- CsH5P2O8 (P-1), ε_biax = +3% in the (100) plane, all other strains zero: r2SCAN mean distance to the closest neighbouring atom 1.330 angstrom, smallest first-neighbour distance of hydrogen 0.971 angstrom, longest H–X distance (X = first-shell neighbor) 1.050 angstrom
- Na2TaBiO6 (R3): PBEsol cell length a 5.592 angstrom, lattice parameter c 13.84 angstrom, calculated density 7.069 g/cm³, mean distance to the closest neighbouring atom 2.060 angstrom
- Ge7Si2C (R3m), at 12 GPa: r2SCAN mean atomic volume 18 Å³ per atom
- BeCd5S2Te4 (P3m1): PET-OMat-S (machine-learned potential) elastic modulus C44 10.55 GPa, Hill-averaged Poisson ratio 0.355, polycrystalline P-wave velocity 3.358 km/s, S-wave velocity of the polycrystalline material 1.593 km/s, elastic Debye temperature θ_D 170.7 K
- Au2AgSn4 (R-3m), at the lattice parameters of Pt2AgSn4: OFR2 density of states within about 0.2 eV of the Fermi energy 0.377 states/eV per atom
- BaIrRhO6 (P-31m): PBEsol mean atomic volume 15 Å³ per atom
- In5P3Sb2 (Imm2), +1.5% biaxial strain in the (001) plane: r2SCAN calculated E_gap 0.0 eV
- BaCaPH (P6_3mc): optB88-vdW elastic modulus C33 32.53 GPa, elastic modulus C44 24.15 GPa, Hill-averaged Poisson ratio 0.296, polycrystalline P-wave velocity 4.174 km/s, S-wave velocity of the polycrystalline material 2.248 km/s, elastic Debye temperature θ_D 249.4 K
- Mo4AlGeC2 (P-6m2), -2.4% biaxial strain in the (10-10) plane: PET-OMat-S (machine-learned potential) E(ε) − E(0) 15.83 meV atom⁻¹, mean in-plane stress (negative in compression) -7.993 GPa
- Mn2Fe5In (I4/mmm), at the lattice parameters of Mn2Fe5Al: r2SCAN (remark: doubtful) shear modulus (VRH average) 86.45 GPa, isotropic Young's modulus in the Voigt–Reuss–Hill (VRH) scheme 228.5 GPa, elastic modulus C11 370.6 GPa, elastic modulus C12 83.92 GPa, elastic modulus C13 178.9 GPa, elastic modulus C33 298.8 GPa
- CuFe4AlTe8 (P-42m): HSE06 (remark: not the ground state) highest spin moment of any atom 3.227 μ_B
- germanium dioxide (P2_1): r2SCAN m_e* 0.47 m_e
- 4H-silicon carbide, [1-100]–[11-20] shear strain: +3%: TASK m_e* 0.33 m_e; vs experiment: unstrained SiC (4H, P63mc): electron mass = 0.36 m_e (300 K)
- TiP2O6F2 (P-3), pressure: 1.5 GPa: HSE06+D3 relative volume change -5.330 %
- rock-salt cesium chloride (Fm-3m): WC Hill-averaged Poisson ratio 0.297, polycrystalline P-wave velocity 2.582 km/s, S-wave velocity of the polycrystalline material 1.387 km/s, elastic Debye temperature θ_D 133.5 K; vs experiment: CsCl (CsCl type, Pm-3m): longitudinal speed of sound = 2.809 km/s (298 K, Hill average from single-crystal constants, ultrasonic pulse), transverse speed of sound = 1.576 km/s (293 K, Hill average from single-crystal constants, ultrasonic pulse); CsCl (Pm-3m): Poisson's ratio = 0.27, Debye temperature = 175 K
- BaZnMnO4 (Fmm2): HSE06 total magnetic moment per atom 0.0 μ_B/atom
- Mg2Y2O5 (P6_3/mmc): PBEsol elastic modulus C33 198.2 GPa, elastic modulus C44 49.11 GPa, Hill-averaged Poisson ratio 0.324, polycrystalline P-wave velocity 6.907 km/s, S-wave velocity of the polycrystalline material 3.524 km/s, elastic Debye temperature θ_D 487.3 K
- Ca2ZrPdO6 (Fm-3m): OFR2 mean atomic volume 12 Å³ per atom
- FeNi7B4 (Cmm2): r2SCAN density of states within about 0.4 eV of the Fermi energy 0.633 states/eV per atom, spin polarization near the Fermi level -19.04 %, shear modulus (VRH average) 112.8 GPa, isotropic Young's modulus in the Voigt–Reuss–Hill (VRH) scheme 296.5 GPa, highest spin moment of any atom 2.518 μ_B, Hill-averaged Poisson ratio 0.314
- Ti2MnIr2PdMg2 (P-4m2): PET-OMat-S (machine-learned potential) lowest ω_opt(Γ) (< 0 if imaginary) 102.0 cm⁻¹
- Ga3B2Sb5 (I-4m2), on the lattice of Al3B2Sb5: HSE06 calculated smallest direct gap 0.587 eV
- Mn2Pd3Al (P4mm), non-spin-polarized: LDA (remark: doubtful: it includes the strain energy of another functional's geometry) total energy relative to the ferromagnetically initialized calculation 314.8 meV per Mn atom
- β-CuCNS (R3m), (10-10) plane strained biaxially by -3%: r2SCAN calculated smallest direct gap 2.383 eV; vs experiment: CuCNS (rhombohedral beta-CuCNS, R3m): smallest direct gap = 3.84 eV (film, UV-vis absorption)
- Sc3Ni4Zn2 (C2/m): r2SCAN formation enthalpy -0.4 eV per atom